{"formula": "Li2RhGa", "sg": "F-43m", "measured": "a = 6.032 Å", "xc": "PBEsol", "unit-cell parameter a [Å]": 5.910, "mass per unit volume [g/cm3]": 6.002, "mean nearest-neighbour distance [Å]": 2.559, "separation of the closest pair of atoms [Å]": 2.559}
{"formula": "ZrTi5N6", "sg": "P-3m1", "xc": "PBEsol", "unit-cell parameter a [Å]": 3.014, "cell length c [Å]": 14.80}
{"formula": "Y2Sc3N5", "sg": "C2/m", "xc": "PBE", "unit-cell parameter a [Å]": 10.97, "b [Å]": 3.316, "cell length c [Å]": 8.131, "mass per unit volume [g/cm3]": 4.941, "mean nearest-neighbour distance [Å]": 2.265, "conventional unit cell angle β [°]": 119.6}
{"formula": "In3Al2P2As3", "sg": "Cm", "xc": "r2SCAN", "unit-cell parameter a [Å]": 13.70, "b [Å]": 4.138, "cell length c [Å]": 10.11, "mass per unit volume [g/cm3]": 4.556, "mean nearest-neighbour distance [Å]": 2.451, "conventional unit cell angle β [°]": 119.3}
{"formula": "Nb4TiN5", "sg": "I4/mmm", "xc": "r2SCAN", "unit-cell parameter a [Å]": 3.080, "cell length c [Å]": 22.15}
{"formula": "Sc2Ge2Te5", "sg": "P-3m1", "case": "Te-site Sb (next to 3 Sc), site fraction 1/20", "xc": "rev-vdW-DF2", "unit-cell parameter a [Å]": 4.156, "cell length c [Å]": 17.04, "average distance from the dopant site to its 3 nearest neighbors [Å]": 2.867, "relative change in volume per atom [%]": -0.802}
{"formula": "baddeleyite-type TaNO", "measured": "a = 4.967, b = 5.035, c = 5.183 Å (baddeleyite (monoclinic), 300 K, powder XRD, on the paper's own axes)", "xc": "PBEsol", "unit-cell parameter a [Å]": 4.958, "b [Å]": 5.028, "cell length c [Å]": 5.178, "mass per unit volume [g/cm3]": 11.02, "mean nearest-neighbour distance [Å]": 2.023, "conventional unit cell angle β [°]": 99.82}
{"formula": "Hf2Ti3N5", "sg": "C2/m", "case": "C substituting for N (site 1 of 3), 1 in 15", "xc": "PBEsol", "unit-cell parameter a [Å]": 10.15, "b [Å]": 3.077, "cell length c [Å]": 7.533, "average distance from the dopant site to its 6 nearest neighbors [Å]": 2.146, "relative change in volume per atom [%]": 0.386}
{"formula": "cesium hexafluoroplatinate(IV)", "sg": "Fm-3m", "measured": "a = 9.055 Å (X-ray powder diffraction)", "xc": "PBEsol", "unit-cell parameter a [Å]": 8.971}
{"formula": "Ta5As4", "sg": "I4/m", "measured": "a = 9.797, c = 3.43 Å (single crystal, diffraction)", "xc": "PBEsol", "unit-cell parameter a [Å]": 9.787, "cell length c [Å]": 3.390}
{"formula": "Pt2PbO4", "sg": "P-1", "case": "Ag substituting for Pt (site 3 of 4), 1 in 8", "xc": "PBEsol", "unit-cell parameter a [Å]": 5.588, "b [Å]": 6.120, "cell length c [Å]": 6.634, "average distance from the dopant site to its 4 nearest neighbors [Å]": 2.082, "relative change in volume per atom [%]": 0.616}
{"formula": "NbSnS2Se2", "sg": "P2/m", "xc": "PBE+D3(BJ)", "unit-cell parameter a [Å]": 5.759, "b [Å]": 3.583, "cell length c [Å]": 6.561}
{"formula": "Ge6Si", "sg": "C2/m", "xc": "PBE", "unit-cell parameter a [Å]": 7.001, "b [Å]": 4.041, "cell length c [Å]": 23.18}
{"formula": "In3GaN4", "sg": "P-42m", "case": "In-site Pb (site 2 of 2), 8.33% Pb doping, +0.75% biaxial strain in the (001) plane", "xc": "PBEsol", "unit-cell parameter a [Å]": 4.900, "cell length c [Å]": 4.849, "average distance from the dopant site to its 4 nearest neighbors [Å]": 2.215, "relative change in volume per atom [%]": 1.087}
{"formula": "beta-molybdenum disilicide", "sg": "P6222", "case": "Mo-site Sn, site fraction 1/9", "xc": "r2SCAN", "unit-cell parameter a [Å]": 4.652, "cell length c [Å]": 6.616, "average distance from the dopant site to its 10 nearest neighbors [Å]": 2.745, "relative change in volume per atom [%]": 3.808}
{"formula": "GeSi3C", "sg": "P1", "case": "S substituting for C (next to 3 Ge and 1 Si), 1 in 6", "xc": "PBEsol", "unit-cell parameter a [Å]": 3.716, "b [Å]": 5.024, "cell length c [Å]": 9.498, "average distance from the dopant site to its 4 nearest neighbors [Å]": 2.419, "relative change in volume per atom [%]": 3.776}
{"formula": "NaMgBO3", "sg": "C2/c", "case": "B-site Si, site fraction 1/6", "xc": "PBE", "unit-cell parameter a [Å]": 5.137, "b [Å]": 8.942, "cell length c [Å]": 5.637, "average distance from the dopant site to its 3 nearest neighbors [Å]": 1.628, "relative change in volume per atom [%]": 3.853}
{"formula": "α-cristobalite silica", "sg": "P41212", "case": "O-site F, 6.25% F-doped", "xc": "LDA", "unit-cell parameter a [Å]": 4.940, "cell length c [Å]": 7.231, "average distance from the dopant site to its 2 nearest neighbors [Å]": 2.095, "relative change in volume per atom [%]": 6.592}
{"formula": "MoCrS2Se2", "sg": "P3m1", "case": "Se-site I (next to 3 Mo), 25% I-doped", "xc": "PBE+D3(BJ)", "unit-cell parameter a [Å]": 3.188, "cell length c [Å]": 12.49, "average distance from the dopant site to its 3 nearest neighbors [Å]": 2.835, "relative change in volume per atom [%]": 2.923}
{"formula": "LaPt5", "sg": "P6/mmm", "case": "Pt-site Cu (6-fold site), 3.33% Cu-doped", "xc": "PBE", "unit-cell parameter a [Å]": 5.448, "cell length c [Å]": 4.414, "average distance from the dopant site to its 6 nearest neighbors [Å]": 2.677, "relative change in volume per atom [%]": -0.438}
{"formula": "chalcopyrite CuInS2", "sg": "I-42d", "case": "Pb substituting for Cu, 1 in 8", "xc": "PBEsol", "unit-cell parameter a [Å]": 5.575, "cell length c [Å]": 11.25, "average distance from the dopant site to its 4 nearest neighbors [Å]": 2.777, "relative change in volume per atom [%]": 5.243}
{"formula": "Cd4Se3Te", "sg": "P3m1", "xc": "r2SCAN", "unit-cell parameter a [Å]": 4.417, "cell length c [Å]": 14.42}
{"formula": "WCuAl4", "sg": "Cmme", "case": "Cu-site Ni, site fraction 1/6", "xc": "PBEsol", "unit-cell parameter a [Å]": 5.264, "b [Å]": 8.756, "cell length c [Å]": 8.599, "average distance from the dopant site to its 10 nearest neighbors [Å]": 2.543, "relative change in volume per atom [%]": 0.431}
{"formula": "SiGe", "sg": "P3m1", "case": "Ge-site As, site fraction 1/18", "xc": "r2SCAN", "unit-cell parameter a [Å]": 3.917, "cell length c [Å]": 6.409, "average distance from the dopant site to its 4 nearest neighbors [Å]": 2.436, "relative change in volume per atom [%]": -0.055}
{"formula": "WMoSe2Te2", "sg": "P3m1", "case": "Sc substituting for W, 1 in 4", "xc": "r²SCAN+D3(BJ)", "unit-cell parameter a [Å]": 3.461, "cell length c [Å]": 13.55, "average distance from the dopant site to its 6 nearest neighbors [Å]": 2.724, "relative change in volume per atom [%]": 2.360}
{"formula": "SnGe", "sg": "P3m1", "xc": "PBE", "unit-cell parameter a [Å]": 4.382, "cell length c [Å]": 14.48}
{"formula": "Ga3AlSb4", "sg": "R3m", "xc": "PBEsol", "unit-cell parameter a [Å]": 4.335, "cell length c [Å]": 42.39}
{"formula": "Pb3GeSi3C5", "sg": "P3m1", "case": "Pb-site Bi (site 1 of 3), site fraction 1/9", "xc": "PBE", "unit-cell parameter a [Å]": 3.562, "cell length c [Å]": 17.93, "average distance from the dopant site to its 4 nearest neighbors [Å]": 2.308, "relative change in volume per atom [%]": 0.561}
{"formula": "1T-SnSe2", "sg": "P-3m1", "measured": "a = 3.83 Å (CdI2-type layered, single crystal, HRTEM), density = 6.01 g/cm³ (trigonal)", "xc": "PBE+D3(BJ)", "unit-cell parameter a [Å]": 3.835, "cell length c [Å]": 5.998, "mass per unit volume [g/cm3]": 6.013, "mean nearest-neighbour distance [Å]": 2.727, "average layer spacing d_avg [Å]": 5.998}
{"formula": "H4CoO2Cl2", "sg": "C2/m", "case": "Ni substituting for Co, 1 in 4", "xc": "r2SCAN", "remark": "doubtful: two programs disagree under PBEsol", "unit-cell parameter a [Å]": 7.300, "relative change in volume per atom [%]": -0.893}
{"formula": "Zn2TiO4", "sg": "P4322", "case": "Bi substituting for Ti, 1 in 4", "xc": "r2SCAN", "unit-cell parameter a [Å]": 6.092, "cell length c [Å]": 8.530, "average distance from the dopant site to its 6 nearest neighbors [Å]": 2.208, "relative change in volume per atom [%]": 4.313}
{"formula": "Cu2InGaTe4", "sg": "I-4", "xc": "PBEsol", "unit-cell parameter a [Å]": 6.077, "cell length c [Å]": 12.18}